- spinel CdCr2Se4 in Fd-3m: r2SCAN+D3 (remark: D3 may have made this false) formation energy from the elements -0.9 eV atom⁻¹
- caesium silver bismuth chloride double perovskite: hybrid DFT (HSE06) calculated direct band gap 3.92 eV
- calcite-type gallium orthoborate: vdW-DF-cx a-axis lattice constant 4.601 Å, c-axis lattice parameter 14.194 Å; vs measured: a = 4.571, c = 14.192 Å (single crystal, 293 K, single-crystal X-ray diffraction)
- Tm2CdS4 in Fd-3m: BLYP (remark: 4f levels left out) calculated band gap Eg 1.2 eV; vs measured: band gap = 2.4 eV (spinel)
- Fe2B2O5 in P-1: DFT (PBEsol) spin moment at the Fe site 3.33 μ_B
- rock-salt europium monotelluride: r2SCAN+D3 magnetic moment per atom 3.5 μB per atom
- YbTe in Fm-3m: r2SCAN+rVV10 zone-center TO phonon frequency 123 cm⁻¹; vs measured: zone-centre TO phonon = 98 cm⁻¹ (IR)
- Ni2NbAl in Fm-3m: PBE+D3 formation energy from the elements -0.5 eV atom⁻¹
- barium manganese trioxide in P6_3mc: MS2 volume per atom 13 Å3/atom; vs measured: BaMnO3 (P63/mmc): volume = 13.03 Å³/atom (diffraction)
- Cr3B4 in Immm: DFT (PBEsol) formation energy from the elements -0.5 eV atom⁻¹; vs measured: formation enthalpy = -281.2 kJ/mol (orthorhombic, 298 K)
- rock-salt indium(II) telluride: LAK volume per atom 33 Å3/atom; vs measured: volume = 29.22 Å³/atom (diffraction)
- claudetite (arsenious oxide): BLYP (remark: it relaxed far from the starting structure) calculated direct band gap 4.32 eV; vs measured: band gap = 4.0 eV (monoclinic)
- orthorhombic lithium gallium diselenide: r2SCAN+rVV10 volume per atom 23 Å3/atom; vs measured: volume = 22.98 Å³/atom (diffraction)
- hexagonal magnesium diboride: optB88-vdW elastic stiffness constant C33 268 GPa, elastic stiffness constant C44 68.7 GPa, elastic stiffness constant C66 184 GPa
- celestite (strontium sulphate): hybrid DFT (HSE06) calculated band gap Eg 8.0 eV
- NiYSi3 in Cmmm: DFT (r2SCAN) longitudinal acoustic velocity (vL) 7.31 km/s, S-wave velocity VS 4.44 km/s, ΘD 575 K; vs measured: Debye temperature = 466 K (orthorhombic Cmmm, single crystal, calorimetric, thermal relaxation calorimetry)
- W5B21 in P6_3/m: HSE06+D3 volume per atom 8 Å3/atom
- calcium magnesium orthosilicate olivine, single point on the r2SCAN geometry: AFQMC, under hydrostatic pressure (remark: in a supercell of 28 atoms, carried to the infinite crystal by the RPA) K0 111 GPa; vs measured: bulk modulus = 113 GPa (olivine, single crystal, 300 K, isothermal, K' fixed at 4, natural sample with minor Fe, high-pressure X-ray diffraction)
- Sn2K2S5 in C2/c, after r2SCAN+rVV10 structural relaxation: QSGW with the vertex calculated band gap Eg 3.0 eV; vs measured: band gap = 2.36 eV (monoclinic)
- In2Eu3P4 in Pnnm: hybrid DFT (HSE06) a-axis lattice constant 6.839 Å, lattice parameter b 16.090 Å, c-axis lattice parameter 4.274 Å; vs measured: a = 6.699, b = 16.097, c = 4.271 Å (90 K, diffraction, on the paper's own axes)
- K2Hg3Sn2S8 in Aea2, on the r2SCAN+rVV10 structure: HSE06 with spin-orbit coupling calculated band gap Eg 2.1 eV; vs measured: band gap = 2.4 eV (α, orthorhombic)
- hcp holmium: OFR2 (remark: 4f moments left out) spin moment at the Ho site 0.00 μ_B; vs measured: ordered moment = 9.7 μB (for Ho, approximate, conical spin arrangement about c axis, neutron diffraction)
- sodium metaborate in R-3c: DFT (PBE) volume per atom 11 Å3/atom; vs measured: volume = 11.08 Å³/atom (diffraction)
- Zr3Al in Pm-3m: optB86b-vdW spin moment at the Zr site 0.00 μ_B